Q: What does HSE06 hybrid DFT give for Sc₂HfZn₆ [P6/mmm]?
A: The calculated VBM–CBM gap is 0.00 eV.

Q: What does DFT-LDA give for LaTlI [P-3m1]?
A: The calculated VBM–CBM gap is 0.32 eV.

Experiment gives bulk V3Ir (A15, Pm-3n) a band gap of 0 eV (a metal, no gap).
Task: estimate the HSE06 hybrid DFT result for V₃Ir (1 1 0) [Fm-3m] (4.2 Å thin film).
Answer: calculated VBM–CBM gap 0.00 eV

Task: estimate the r²SCANh result for ordered Bi₂S₀.₅Te₂Se₀.₅ [Cm].
Answer: calculated VBM–CBM gap 1.04 eV

Task: estimate the DFT (PBEsol) result for Ti₈ZnSb₂ (0 0 1) [C2/m] (12.7 Å thin film).
Answer: calculated VBM–CBM gap 0.00 eV

Measurements on Sn2SiS4 (monoclinic, P21/c) find a band gap of 2.0 eV.
Q: What does PBE0 give for Sn2SiS4 [Cm] (remark: doubtful: the cells may differ in a second way, such as a distortion that only some of them made, so their differences needn't come from the stated change)?
A: The calculated VBM–CBM gap is 3.09 eV.

Q: What does HSE06 hybrid DFT give for Ni₂AgIn₂ [P3m1]?
A: The calculated VBM–CBM gap is 0.00 eV.

Task: estimate the HSE06 hybrid DFT result for MoIrAl (0 0 1) [Imma] (11.2 Å thin film).
Answer: calculated VBM–CBM gap 0.00 eV

Q: What does HISS give for Pt₄Pd₅Zn [Pmmm]?
A: The calculated VBM–CBM gap is 0.00 eV.

Task: estimate the HSE06 hybrid DFT result for Rb2PdN2O4Cl2 [Cmce].
Answer: calculated VBM–CBM gap 3.56 eV

Task: estimate the HSEsol result for Zr₃Fe₄In [C2/m].
Answer: calculated VBM–CBM gap 0.00 eV

Task: estimate the mBEEF result for Zr₂NiCu [P2₁/m].
Answer: calculated VBM–CBM gap 0.00 eV

Task: estimate the r²SCAN+SOC result for TaCu₅ (1 0 1) [P4/mmm] (7.8 Å thin film).
Answer: calculated VBM–CBM gap 0.00 eV

Q: What does HSE12s give for a (001) film of LuSn2 (about 8 Å thick, with Sc for the outermost Lu)?
A: The calculated VBM–CBM gap is 0.00 eV.

Task: estimate the HISS result for NaYTl₂Cl₆ (11-20) [R-3] (11.3 Å thin film).
Answer: calculated VBM–CBM gap 5.15 eV

Q: What does r2SCAN meta-GGA give for Cu₁₂AlSn₃ [P-6m2]?
A: The calculated VBM–CBM gap is 0.00 eV.

Q: What does DFT (PBEsol) give for a (110) film of ZrO₂ (≈7 Å thick, O → S substitution at the outermost O sites)?
A: The calculated VBM–CBM gap is 0.00 eV.

Experimentally, MoSSe (Janus 1H monolayer, P3m1) has an optical gap of 1.75 eV (monolayer, 77 K, photoluminescence).
Q: What does HISS give for a sheet of MoSSe [R3m] (4 layers)?
A: The calculated VBM–CBM gap is 1.51 eV.

Task: estimate the HSE06 hybrid DFT result for NaNdSe2 [R-3m].
Answer: calculated VBM–CBM gap 2.52 eV

Q: What does HSE06 hybrid DFT give for AcTlSe₂ (10-10) [R-3m] (13.0 Å thin film)?
A: The calculated VBM–CBM gap is 1.96 eV.

Task: estimate the TASK result for Nb₂Si (1 0 1) [I4/mcm] (3.9 Å thin film).
Answer: calculated VBM–CBM gap 0.00 eV

Q: What does HSE06 hybrid DFT give for the (001) surface of orthorhombic CsMnO4 [Pnma] (11.9 Å film)?
A: The calculated VBM–CBM gap is 3.63 eV.

Q: What does HSE06 hybrid DFT give for Au₄Ag₃In₂ (0 0 1) [C2/m] (8.4 Å thin film)?
A: The calculated VBM–CBM gap is 0.00 eV.

Task: estimate the r2SCAN meta-GGA result for a (100) film of Mg₄CuZn (roughly 13 angstroms thick).
Answer: calculated VBM–CBM gap 0.00 eV

Q: What does AM05 give for HfTa2Ge2 [P4/mbm]?
A: The calculated VBM–CBM gap is 0.00 eV.

Q: What does HSE12 give for Na₂ZnPH [P2₁/m]?
A: The calculated VBM–CBM gap is 2.48 eV.

Experiment gives bulk Cd2ZnSe3 (alloy, P63mc) a band gap of 1.99 eV (295 K, photoluminescence).
Q: What does r²SCAN+D3(BJ)-ATM give for Cd₂ZnSe₃ (0 1 0) [Imm2] (6.3 Å thin film)?
A: The calculated VBM–CBM gap is 1.88 eV.

Task: estimate the DFT (PBEsol) result for YRu₂Ge₂ (1 0 0) [I4/mmm] (8.4 Å thin film).
Answer: calculated VBM–CBM gap 0.00 eV

Q: What does HSE06 hybrid DFT give for La₅NS₄ (11-20) [R-3m] (7.9 Å thin film)?
A: The calculated VBM–CBM gap is 0.00 eV.

Task: estimate the TM result for LaScTiIr2 [I-4m2].
Answer: calculated VBM–CBM gap 0.00 eV

Task: estimate the evGW0@r²SCAN result for ordered W₀.₅Mo₀.₅S₁.₅Te₀.₅ [Pm].
Answer: calculated VBM–CBM gap 1.00 eV

Task: estimate the HSE06 hybrid DFT result for VWPd₄ [P4/mmm].
Answer: calculated VBM–CBM gap 0.00 eV